DFT results

crystal & symmetry & method & volume [Å³/atom] & measured \\
\hline
RhH$_3$ & Cmcm & r²SCAN+rVV10 & 7.2 & - \\
Co$_2$Al$_2$Ge & P$\bar{4}$c2 & r²SCAN+rVV10 & 12.9 & - \\
YbTc$_2$ & P6$_3$/mmc & GGA-PBEsol & 17.3 & - \\
Tl2PbTe3 & P-3m1 & r²SCAN+rVV10 & 32.9 & - \\
MnFe6Ge2 & P-3m1 & r²SCAN & 12.1 & - \\
NaBa$_8$Sb$_7$O$_{24}$ & I$\bar{4}$m2 & r²SCAN+rVV10 & 14.7 & - \\
orthorhombic Bi$_4$Ti$_3$O$_{12}$ & Aea2 & HSE & 13.0 & Bi4Ti3O12 (Fmmm): volume = 12.97 Å³/atom (diffraction) \\
Cu$_3$ZnGa$_2$ & R3m & r²SCAN & 14.0 & - \\